Mn3Sn2 in Pnma, -2.25% biaxial strain in the (001) plane by hybrid DFT (HSE06) → density of states within about 0.4 eV of the Fermi energy 0.370 states/eV per atom, degree of spin polarisation around EF -12.94 %, largest atomic spin magnetic moment 4.304 μ_B [measured: unstrained Mn3Sn2 (Pnma): ordered moment 2.3 μB (powder, for Mn, neutron diffraction at low temperature)]
monoclinic TlKO in C2/m, monoclinic by hybrid DFT (HSE06) → computed direct gap Eg,dir 2.664 eV, mh* (harmonic average over directions) 1.295 mₑ
Nb3Co2NiSi3 in P3m1, +1% uniaxial strain along [0001] by DFT (r2SCAN) → average lateral strain -0.308 %
tetragonal UAsTe in P4/nmm, tetragonal, (001) biaxial strain, ε = +1.5% by DFT (PBEsol) → lattice strain Δd/d0 of the (001) planes -2.013 %
hexagonal MnB2 in P6/mmm, hexagonal, uniaxial strain ε = -1.2% along [0001] by DFT-LDA → uniaxial normal stress (compression negative) -3.687 GPa
Ir2SbAsS2 in P21, +6.75% shear strain between [100] and [010] by hybrid DFT (HSE06) → ⟨dNN⟩ 2.381 Å, min. Ir–1NN distance 2.364 Å, maximum first-shell Ir–neighbour separation r_max 2.570 Å
hexagonal Co6FeGe in P-6m2, hexagonal by HISS (remark: doubtful: the run may have ended in a false, metastable or unconverged electronic or spin state) → magnetic moment 1.75 μB per atom
YNbNi2Sn2 in R3m by DFT-LDA → computed band gap 0.40 eV
trigonal Ni7PdGe4 in P-3m1, trigonal by hybrid DFT (HSE06) → density of states within about 0.4 eV of the Fermi energy 0.370 states/eV per atom
orthorhombic SiSe2 in Ibam, orthorhombic, under 6 GPa pressure by HSE06+D3 → computed direct gap Eg,dir 2.610 eV, median optical transition energy E_med 6.931 eV
Zr5In2Ge in I4/mmm, on the lattice of Zr5In2Sn by DFT (r2SCAN) → density of states within about 0.2 eV of the Fermi energy 0.837 states/eV per atom
hexagonal WLiRbO4 in P63, hexagonal by DFT (r2SCAN) → CBM effective mass 0.63 mₑ